Computed values

[DFT (r2SCAN)] Ba2V3O9 (P21), +0.5% biaxial strain in the (001) plane: mean atomic volume = 15.0 Å^3/atom [experiment: unstrained Ba2V3O9 (P21): volume 14.70 Å³/atom (diffraction)]
[optB88-vdW] monoclinic Pb₆STe₅ (C2/m): mean atomic volume = 35.2 Å^3/atom
[DFT-PBEsol] PbSn (R-3m), -2% uniaxial strain along [1-100]: mean atomic volume = 37.9 Å^3/atom
[r2SCAN+D3(BJ)] SbAs3S2Se4 (Cm): mean atomic volume = 24.4 Å^3/atom
[DFT (r2SCAN)] rhombohedral ILiMn₂O₆ (R3): mean atomic volume = 11.4 Å^3/atom
[rev-vdW-DF2] trigonal HfMoS₃Te (P3m1), external pressure of 4 GPa: mean atomic volume = 19.8 Å^3/atom
[DFT (LDA)] Ge4S2SeTe (P4mm): mean atomic volume = 21.4 Å^3/atom
[SG4] orthorhombic Ag₂AsS₃ (Imm2): mean atomic volume = 21.4 Å^3/atom
[hybrid DFT (HSE06)] rhombohedral AlAs₆In₆Sb (R3m): mean atomic volume = 28.5 Å^3/atom
[r2SCAN+D4] orthorhombic BeHgZnS₃ (beryllium mercury zinc sulfide) (Imm2), +1.5% biaxial strain parallel to (100): mean atomic volume = 19.7 Å^3/atom
[HISS] orthorhombic MgVO₃ (magnesium vanadium oxide) (Cmcm), uniaxial [001] strain of -2%: mean atomic volume = 13.5 Å^3/atom [experiment: unstrained MgVO3 (Cmmm): volume 13.88 Å³/atom (diffraction)]
[DFT-PBEsol] tetragonal InAl₂P₃ (indium aluminum phosphide) (I-4m2): mean atomic volume = 22.0 Å^3/atom
[PET-OMat-S (machine-learned potential)] orthorhombic ordered Ga₀.₅Al₀.₅P₀.₂₅As₀.₇₅ (Amm2): mean atomic volume = 22.9 Å^3/atom
[DFT (r2SCAN)] orthorhombic ordered Na₀.₅Li₀.₅CuBr₂ (I222) (remark: doubtful: it relaxed to a cell whose proportions differ from the given one's by over 8%): mean atomic volume = 25.9 Å^3/atom
[r2SCAN+SOC] La5YAu4Li2 (I4mm): mean atomic volume = 27.3 Å^3/atom
[rVV10] monoclinic ordered GaInTe₂.₅Se₀.₅ (Cm): mean atomic volume = 32.2 Å^3/atom